First-principles data

GGA-PBEsol gives Ba₃Hf₂O₇ [I4/mmm] (under biaxial strain of -0.75% in the (100) plane) an ε_s of 36. PET-MAD-S 1.6 (machine-learned potential) predicts that Mg₆S₂SeTe₃ [Cm] has a cell volume per atom of 28 Å3/atom. HSE gives Co₂GaGe₂ [P3̄m1] an elastic constant C33 of 394.7 GPa, an elastic constant C44 of 56.14 GPa, a VRH Poisson's ratio of 0.328, a longitudinal sound velocity v_l (polycrystalline) of 5.369 km/s, an aggregate shear-wave velocity V_S of 2.720 km/s and a Debye temperature from elastic constants of 383.1 K. WC gives Cs₂I₂K₂O [I4/mmm] an electron band mass of 0.34 m0. Measurements on unstrained Cu0.75Ni0.25 (alloy, Fm-3m) find a resistivity of 30.6 μΩ cm (polycrystal, 293 K, annealed, nominal composition). GGA-PBEsol gives Cu₃Ni [P6₃/mmc] (constrained to the Cu₃Al lattice) a resistivity ρ at 300 K of 5 μΩ·cm. HSE predicts that IrTaZr₂ [P4₂/mmc] has a density of states N(E) averaged over approximately E_F ± 0.2 eV of 0.805 states/eV per atom. Experiment gives unstrained BaTiO3 (R3m) a volume of 12.84 Å³/atom (diffraction). PET-OMat-S (machine-learned potential) predicts that rhombohedral BTO [R3m] (uniaxial strain ∥ [112̄0]: +1.5%) has a cell volume per atom of 14 Å3/atom. evGW0@r²SCAN gives Cu2InAlOSe3 [P1] a calculated smallest valence-to-conduction band gap at the same k-point of 0.495 eV. GGA-PBEsol gives ordered Cd₀.₂₅Hg₀.₃₇₅Zn₀.₃₇₅S [P3m1] an isotropic shear modulus μ (Hill approximation) of 20.43 GPa, a modulus of elasticity (Hill average) of 55.45 GPa, an elastic constant C11 of 87.60 GPa, an elastic constant C12 of 50.02 GPa and an elastic constant C13 of 47.51 GPa. optB86b-vdW gives AlCuNi [Imm2] (constrained to the PtCuAl lattice) a density of states N(E) averaged over approximately E_F ± 0.2 eV of 0.499 states/eV per atom and an avg. Fermi velocity v_F of 6.126 10⁵ m/s. HSE gives ordered Cd₀.₇₅Mg₀.₂₅S₀.₅Se₀.₅ [R3m] a calculated density of 4.569 g/cm^3, an average nearest-neighbor distance of 2.540 Å, a length of lattice vector a of 4.220 Å, a unit-cell parameter c of 41.27 Å and an average distance from the Mg site to its 4 nearest neighbors of 2.544 Å. MACE-MPA-0 (machine-learned potential) predicts that BeCd4Se5 [I-4] has an elastic constant C44 of 23.62 GPa, a VRH Poisson's ratio of 0.335, a longitudinal sound velocity v_l (polycrystalline) of 3.593 km/s, an aggregate shear-wave velocity V_S of 1.792 km/s and a Debye temperature from elastic constants of 199.6 K.